NiO, sheet | DFT-r2SCAN | average DOS within approximately ±0.4 eV of the Fermi level: 0.580 states/eV per atom | electron spin polarization in an energy window around EF: -54.95 % | highest spin magnetic moment among all atomic sites: 1.187 μB
tetragonal MnFe2Pd2Ni7 intermetallic (P4mm, No. 99) | DFT-PBEsol | average DOS within approximately ±0.4 eV of the Fermi level: 0.808 states/eV per atom | electron spin polarization in an energy window around EF: -41.48 % | highest spin magnetic moment among all atomic sites: 3.449 μB
hexagonal tungsten sulfide (WS3) (P6/mmm, No. 191) | PW91 | average DOS within approximately ±0.4 eV of the Fermi level: 0.522 states/eV per atom
monoclinic cobalt platinum nickel silicide (CoPtNi6Si8) (Pm, No. 6) | DFT-PBEsol | average DOS within approximately ±0.4 eV of the Fermi level: 0.279 states/eV per atom
HfZr2NbO8 (P-4m2), +3% uniaxial strain along [100] | SCAN (remark: doubtful) | average DOS within approximately ±0.4 eV of the Fermi level: 0.250 states/eV per atom
monoclinic hafnium zirconium titanium nitride (HfZrTiN3) (C2/m, No. 12), biaxially strained by -0.5% in the (001) plane | DFT-r2SCAN | average DOS within approximately ±0.4 eV of the Fermi level: 0.301 states/eV per atom | strain energy Es: 0.937 meV/atom | mean in-plane stress σ∥ (positive = tensile): -2.557 GPa
ferberite (WFeO4), spin-restricted | DFT-PBEsol (remark: doubtful: the average over energy may be far from the value at the Fermi level itself, and can even change the other way) | average DOS within approximately ±0.4 eV of the Fermi level: 0.621 states/eV per atom
monoclinic Mo12Pt2AgAl intermetallic (P2/m, No. 10) | SCAN | average DOS within approximately ±0.4 eV of the Fermi level: 0.766 states/eV per atom
HfTi5C3N3 (Pm) | DFT-PBE | average DOS within approximately ±0.4 eV of the Fermi level: 0.320 states/eV per atom
tetragonal titanium molybdenum nitride (TiMoN) (I-4m2, No. 119) | DFT-PBE | average DOS within approximately ±0.4 eV of the Fermi level: 0.600 states/eV per atom
orthorhombic hafnium tungsten oxide (HfWO4) (Pmn21, No. 31) | DFT-PBE | average DOS within approximately ±0.4 eV of the Fermi level: 0.347 states/eV per atom
LaEuP2O8 (I-4m2), +2% biaxial strain in the (110) plane, other dimensions held | DFT-PBEsol | average DOS within approximately ±0.4 eV of the Fermi level: 0.750 states/eV per atom | electron spin polarization in an energy window around EF: 88.72 % | highest spin magnetic moment among all atomic sites: 6.059 μB | strain energy Es: 8.435 meV/atom | mean in-plane stress σ∥ (positive = tensile): 5.427 GPa
orthorhombic hafnium zirconium nitride (Hf3Zr4N7) (Immm, No. 71) | DFT-PBE | average DOS within approximately ±0.4 eV of the Fermi level: 0.317 states/eV per atom
tetragonal cesium manganese phosphide (CsMnP) (P4/nmm, No. 129), ferromagnetic (001) planes stacked antiferromagnetically | DFT-PBEsol | average DOS within approximately ±0.4 eV of the Fermi level: 0.840 states/eV per atom | highest spin magnetic moment among all atomic sites: 1.546 μB | energy relative to the FM-initialized state: 4.33 meV per Mn atom; vs lab value: CsMnP (P4/nmm): ordered moment = 3.55 μB (for Mn, at 5 K, by neutron diffraction, on a powder)
trigonal W2Ta2Se5Te3 (P3m1, No. 156), biaxially strained by +4.5% in the (0001) plane | DFT (LDA) (remark: doubtful: the average over energy may be far from the value at the Fermi level itself, and can even change the other way) | average DOS within approximately ±0.4 eV of the Fermi level: 0.375 states/eV per atom
Ti3Ta2Al11 (P4mm), +2.4% uniaxial strain along [100] | DFT-PBEsol | average DOS within approximately ±0.4 eV of the Fermi level: 0.420 states/eV per atom | strain energy Es: 4.504 meV/atom | applied uniaxial stress (σ > 0 for tension): 3.835 GPa
monoclinic Ga4GeTe8 (C2/m, No. 12) | DFT (LDA) | average DOS within approximately ±0.4 eV of the Fermi level: 0.266 states/eV per atom
rhombohedral zirconium titanium niobium nitride (ZrTi4Nb3N8) (R3m, No. 160), at 5 GPa | DFT-r2SCAN | average DOS within approximately ±0.4 eV of the Fermi level: 0.392 states/eV per atom
Ga3O4 (Fd-3m) | DFT-PBEsol | average DOS within approximately ±0.4 eV of the Fermi level: 0.202 states/eV per atom
hexagonal magnesium cobalt germanide (MgCo6Ge6) (P6/mmm, No. 191) | DFT (LDA) | average DOS within approximately ±0.4 eV of the Fermi level: 0.631 states/eV per atom
TiTaNbN3 (C2/c) | DFT-PBEsol | average DOS within approximately ±0.4 eV of the Fermi level: 0.396 states/eV per atom | energy difference ΔE with respect to the Imm2 ordered configuration: -5.712 meV/atom
trigonal GaB5N5P (P3m1, No. 156), +2.4% biaxial strain in (0001), no Poisson relaxation | GFN1-xTB (tight binding) (remark: doubtful: it relaxed to a cell whose proportions differ from the given one's by over 8%) | average DOS within approximately ±0.4 eV of the Fermi level: 0.264 states/eV per atom | strain energy Es: 13.62 meV/atom | mean in-plane stress σ∥ (positive = tensile): 12.05 GPa
tetragonal lanthanum manganese silicide (LaMnSi) (P4/nmm, No. 129), ferromagnetic (100) planes stacked antiferromagnetically | DFT (LDA) | average DOS within approximately ±0.4 eV of the Fermi level: 1.211 states/eV per atom | highest spin magnetic moment among all atomic sites: 2.032 μB; vs lab value: LaMnSi (P4/nmm): ordered moment = 3.27 μB (powder, for Mn, 1.4 K, neutron diffraction)
hexagonal TaNbCo4 intermetallic (P-6m2, No. 187), biaxially strained by -1% in the (0001) plane | DFT-PBEsol | average DOS within approximately ±0.4 eV of the Fermi level: 1.432 states/eV per atom | highest spin magnetic moment among all atomic sites: 0.000 μB | mean in-plane stress σ∥ (positive = tensile): -5.083 GPa
monoclinic vanadium zirconium titanium silicide (VZr4Ti3Si8) (Pm, No. 6) | DFT-PBE | average DOS within approximately ±0.4 eV of the Fermi level: 0.453 states/eV per atom
hexagonal vanadium nitride (VN) (P63/mmc, No. 194) | DFT-PBE | average DOS within approximately ±0.4 eV of the Fermi level: 0.491 states/eV per atom
hexagonal nickel aluminum germanide (Ni7Al2Ge2) (P-6m2, No. 187), biaxially strained by -2.25% in the (0001) plane | DFT-PBE | average DOS within approximately ±0.4 eV of the Fermi level: 0.489 states/eV per atom
WMoN2 (P3m1), P3m1 order with 12% unlike pairs | DFT-PBEsol | average DOS within approximately ±0.4 eV of the Fermi level: 0.389 states/eV per atom | configurational energy relative to the ordered P3m1 structure containing 6% unlike pairs: 16.31 meV/atom
TaW2Mo2C5 (P3m1), P3m1 order with 7% unlike pairs | DFT (LDA) | average DOS within approximately ±0.4 eV of the Fermi level: 0.296 states/eV per atom
TiV3O8 (P2/m), +0.5% biaxial strain in the (001) plane | DFT-PBEsol | average DOS within approximately ±0.4 eV of the Fermi level: 0.483 states/eV per atom | electron spin polarization in an energy window around EF: 78.88 % | highest spin magnetic moment among all atomic sites: 1.139 μB | strain energy Es: 0.418 meV/atom | mean in-plane stress σ∥ (positive = tensile): 1.562 GPa
monoclinic FeTeS (P21/c, No. 14), +2% strain along [010], no Poisson relaxation | DFT (LDA) (remark: doubtful) | average DOS within approximately ±0.4 eV of the Fermi level: 0.638 states/eV per atom
hexagonal TiCo2 intermetallic (P63/mmc, No. 194) | DFT-PBEsol | average DOS within approximately ±0.4 eV of the Fermi level: 1.377 states/eV per atom | electron spin polarization in an energy window around EF: -10.54 % | highest spin magnetic moment among all atomic sites: 0.587 μB